## 2H-SnS2
DFT-LDA results
energy relative to the I-42d structure: -120.3 meV/atom

## tetragonal perovskite BaTiO3, uniaxial strain ∥ [100]: +0.5%
r²SCAN results
remark: doubtful
hole mass (harmonic mean over directions): 1.228 m_e

## BiPbAsI2 (space group P-6m2)
rVV10 results
remark: without LO-TO splitting
highest zone-center phonon: 181 cm-1

## Si3Sb4 (space group P31c)
PET-OMat-S (machine-learned potential) results
bulk modulus: 36 GPa

## AgIn (space group R-3m)
r²SCAN results
density of states within about 0.4 eV of the Fermi level: 0.344 states/eV per atom

## LiAg2 (space group P2/m), uniaxial strain ∥ [010]: +0.5%
DFT-LDA results
longest distance from Li to its first shell of neighbours: 3.120 Å
mean transverse strain: -0.259 %

## Mg2Cd2SSeTe2 (space group Pmm2), -0.5% biaxial strain in the (001) plane
PET-OMat-S (machine-learned potential) results
energy relative to the unstrained cell: 0.202 meV/atom
mean in-plane stress, positive in tension: -0.212 GPa

## In4P2AsN (space group R3m)
SevenNet-l3i5 (machine-learned potential) results
volume: 24 Å³/atom

## Ga4TeSe2S (space group P3m1), ordering with P3m1 symmetry, 0% of pairs unlike
optB86b-vdW results
remark: doubtful: it includes the strain energy of another functional's geometry
energy relative to the P3m1 order with 25% unlike pairs: -0.001 meV/atom

## ZnIn2S4 (space group Fd-3m), uniaxial strain ∥ [111]: -0.8%
DFT-LDA results
volume: 21 Å³/atom
experiment: unstrained ZnIn2S4 (Fd-3m): volume 21.21 Å³/atom (diffraction)

## CuAsF4 (space group Cmmm), at 12 GPa
PBE+D4 results
density of states within about 0.2 eV of the Fermi level: 0.475 states/eV per atom
spin polarisation near the Fermi level: -68.43 %
largest spin moment on one atom: 0.227 μB

## YLuO3 (space group R-3c)
r²SCAN results
calculated smallest direct gap: 3.684 eV

## InGa2As3 (space group C222)
MACE-MPA-0+D3(BJ) (machine-learned potential) results
energy relative to the I-4m2 order: 1.666 meV/atom

## Mg3SeTe2 (space group Imm2), +2.25% biaxial strain in the (010) plane, other dimensions held
CHGNet 0.3.0 (machine-learned potential) results
remark: without LO-TO splitting
highest zone-center phonon: 237 cm-1

## Rb2SiF6 (space group Fm-3m)
GGA-PBEsol results
lowest optical phonon at the zone centre (negative if imaginary): 68.89 cm⁻¹
mean electronic relative permittivity: 1.949
long-wavelength refractive index (mean over directions): 1.396
birefringence (extraordinary less ordinary index): 0.000
experiment: refractive index 1.3534 (at 589 nm)

## PbZn4SeTe4 (space group R3m)
r²SCAN results
electron effective mass: 0.72 m_e

## K2LiBiCl6 (space group P4/mmm)
GGA-PBEsol results
volume: 30 Å³/atom

## cubic ZrN
LAK results
density of states within about 0.4 eV of the Fermi level: 0.301 states/eV per atom

## CdMnTe2 (space group R3m)
GGA-PBE results
remark: not the ground state
volume: 34 Å³/atom

## M'-LuTaO4 (space group P2/c)
r²SCAN results
volume: 12 Å³/atom
experiment: volume 11.92 Å³/atom (diffraction)

## hexagonal close-packed Sn
GGA-PBEsol results
density of states within about 0.2 eV of the Fermi level: 0.512 states/eV per atom

## ordered AlP0.2As0.8 (space group I-4m2), cell parameters taken from Ga5PAs4
GGA-PBE results
hole mass (harmonic mean over directions): 0.248 m_e

## tetragonal PbTiO3 (space group P4mm), at 4 GPa
AM05 results
hole mass (harmonic mean over directions): 0.425 m_e

## B2 MgAg (space group Pm-3m), +0.75% biaxial strain in the (111) plane
SevenNet-0 (machine-learned potential) results
remark: without LO-TO splitting
highest zone-center phonon: 177 cm-1

## NaNCO (space group R3m)
HSE06@PBE results
calculated smallest direct gap: 6.062 eV

## WZ InAs
GGA-PBE results
remark: doubtful
elastic constant C44: 19.87 GPa
Poisson's ratio (Hill average): 0.290
Vickers hardness (empirical estimate): 3.568 GPa
longitudinal speed of sound in a polycrystal: 3.892 km/s
transverse speed of sound in a polycrystal: 2.116 km/s
elastic Debye temperature: 226.6 K
experiment: InAs (F-43m): Poisson's ratio 0.3, microindentation hardness 380 kgf/mm², or 3.73 GPa, longitudinal speed of sound 4.2 km/s, transverse speed of sound 2.35 km/s, Debye temperature 262 K

## SrTe2 (space group I4/mcm)
SevenNet-0 (machine-learned potential) results
volume: 36 Å³/atom

## hexagonal-diamond Ge
GFN1-xTB (tight binding) results
bulk modulus: 70 GPa
experiment: Ge (4-coordinated, Fd-3m): bulk modulus 75 GPa

## RuCo4Cu (space group C2/m), uniaxial strain ∥ [100]: +2.4%
MACE-MPA-0 (machine-learned potential) results
energy relative to the unstrained cell: 5.652 meV/atom
uniaxial stress, positive in tension: 6.303 GPa

## brookite TiO2 (space group Pbca), uniaxially strained by +3% along [010], zero transverse strain
GGA-PBE results
electron effective mass: 1.51 m_e
experiment: unstrained TiO2 (anatase, I41/amd): electron mass 1 m_e (single crystal)

## Ni (space group Fm-3m)
DFT-LDA results
magnetic moment: 0.6 μB/atom
experiment: saturation moment per atom 0.61 μB (fcc, 0 K)

## InGa2YN4 (space group P-42m)
SevenNet-0 (machine-learned potential) results
remark: without LO-TO splitting
highest zone-center phonon: 571 cm-1